Computed values

cubic perovskite PbCsBr3 by PBE -> mean electron mass 0.23 electron masses
FeCo5 (P-6m2) by MACE-MPA-0 (machine-learned potential) -> volume 11.2 Å³ per atom
Hf4ZrNbN6 (P3m1), neutral Hf vacancy (site 4 of 4), 36-atom cell, from the pure elements by PET-OMAD-S (machine-learned potential) -> defect formation energy 2.53 eV
Ba2TiRuO6 (P4/mmm) by MACE-MPA-0 (machine-learned potential) -> bulk modulus 163 GPa
Ge2SeS, sheet by SevenNet-l3i5 (machine-learned potential) -> highest zone-centre vibration of the computed cell 265.1 cm⁻¹, energy of mixing from GeSe and GeS as such sheets 0.868 meV/atom
alpha-SrSi2 (001) surface, thickness t = 9.7 Å by r2SCAN -> mean distance to the nearest neighbour 2.640 Å, distance between the film's outermost nuclei 8.550 Å, shortest distance between two atoms 2.347 Å
GeSi5N8 (I-4, no. 82), neutral missing Si atom (VSi) (site 2 of 2), vs. pure elements, 28 atoms/cell by PBE+D3(BJ) (remark: doubtful: it includes the strain energy of another functional's geometry) -> defect formation energy 10.04 eV
Nb3SnS8, sheet by PET-MAD-S 1.6 (machine-learned potential) -> mean in-plane Young's modulus of the sheet 64.60 N/m
NiSi (nickel silicide) (Pmmn, no. 59), (010)-oriented surface, thickness t = 6.5 Å by PBE (remark: doubtful: it includes the strain energy of another functional's geometry) -> surface energy 1.65 J/m²
Au (Fm-3m), (111) surface, 4.7 Å film by PBE+D4 -> work function 5.37 eV [expt.: work function 5.3 eV (single crystal, (111) face)]
NaCdP (sodium cadmium phosphide) (P63mc, no. 186), neutral missing Cd atom (VCd), vs. pure elements, 24 atoms/cell by MACE-MPA-0 (machine-learned potential) -> defect formation energy 1.75 eV
GaSe (gallium selenide) (C2/m, no. 12), two-dimensional crystal, 3 layers thick by HSE06@PBE -> electron affinity 3.57 eV [expt.: GaSe (phase not stated): electron affinity 3.35 eV]
fcc Ir (Fm-3m, no. 225), neutral N in an interstitial position (N_i), vs. pure elements, 27 atoms/cell by LDA (remark: doubtful: it includes the strain energy of another functional's geometry) -> defect formation energy 3.02 eV
TiHfGe2Si2 (110) surface (F222, no. 22), thickness t = 6.5 Å by PET-OMat-S (machine-learned potential) -> surface energy 1.43 J/m²
ZrHfSeS3O2, two-dimensional crystal by LDA -> energy of formation -1.70 eV per atom
Li4GeS3O (Cmc21, no. 36), Ga-on-Ge substitution (GaGe), 1 in every 4 substituted by RPBE+D3 (remark: doubtful) -> net spin moment of the cell 0.000 μB, largest spin moment on one atom 0.000 μB
orthorhombic InS by PBEsol -> volume 22.9 Å³ per atom [expt.: volume 23.29 Å³/atom (diffraction)]
MoS2, sheet by HSE06 -> ionization potential 6.30 eV
BC8 C (001) surface, H-capped slab of thickness 6.7 Å by PBE0@PBE -> calculated smallest direct gap 4.118 eV [expt.: bulk C (Fd-3m): smallest direct gap 7.3 eV (ultraviolet reflectance with Kramers-Kronig analysis)]
TaNbS3Se (P3m1), Al substituting for Nb, 1 in 4 by PBE+D3(BJ) -> lattice constant a 3.336 Å, lattice constant c 12.14 Å, mean distance from the doped site to its 6 nearest neighbours 2.471 Å, change in volume per atom 0.251 %
WMoSe4 (tungsten molybdenum selenide) (C2/m, no. 12) by PET-OMAD-S+D3(BJ) (machine-learned potential) -> volume 18.7 Å³ per atom
CsI3 (cesium iodide) (Pnma, no. 62), (001)-oriented surface, thickness t = 15.7 Å by MACE-MPA-0 (machine-learned potential) -> surface energy 0.07 J/m²
CrTaO4 (Cmmm), (010) surface, 6.6 Å film by PBE -> calculated band gap 0.59 eV [expt.: bulk CrTaO4 (alloy, P42/mnm): band gap 2.82 eV (UV-vis diffuse reflectance)]
Zr3Si3N8 (R3, no. 146) by PBE -> lattice constant a 9.297 Å, lattice constant c 6.747 Å
InAl2As3 (indium aluminum arsenide) (P3m1, no. 156), Si-on-Al substitution (SiAl) (site 2 of 2), 1 in every 8 substituted by PBE+D4 (remark: doubtful: it includes the strain energy of another functional's geometry) -> substitution energy 1.61 eV
WS2 (tungsten sulfide), As-on-S substitution (AsS) in a sheet, x_As = 4.17% by PBE -> calculated widest gap near the Fermi level 1.747 eV, calculated gap between filled and empty levels 0.000 eV
AlN (aluminum nitride) (Fm-3m, no. 225) by RPBE -> longitudinal speed of sound in a polycrystal 11.41 km/s, transverse speed of sound in a polycrystal 7.207 km/s, elastic Debye temperature 1154 K [expt.: AlN (P63mc): longitudinal speed of sound 10400 m/s (single crystal, thickness extensional mode), transverse speed of sound 6.27 km/s (ceramic, hot pressed, 1% porosity); AlN (hexagonal, P63mc): Debye temperature 950 K (from elastic constants, from polycrystalline elastic constants)]
ZnSiN2 (11-20) surface (R3m, no. 160), thickness t = 6.1 Å by LDA -> ionization potential 5.85 eV
ScZrGa2Ge2 (Amm2), neutral Ga vacancy (site 1 of 2), 36-atom cell by PBEsol -> density of states within about 0.4 eV of the Fermi level 0.426 states/eV per atom
Ba2ZrNbO6 (barium zirconium niobium oxide) (P4/mmm, no. 123), neutral missing Ba atom (VBa), vs. pure elements, 30 atoms/cell by MACE-MPA-0 (machine-learned potential) -> defect formation energy 2.39 eV
Fe2BaPAs (100) surface (I4mm, no. 107), thickness t = 5.8 Å by PBEsol (remark: doubtful) -> work function 3.73 eV
In (I4/mmm) by PBE -> density of states within about 0.2 eV of the Fermi level 0.459 states/eV per atom, mean Fermi velocity 14.53 10⁵ m/s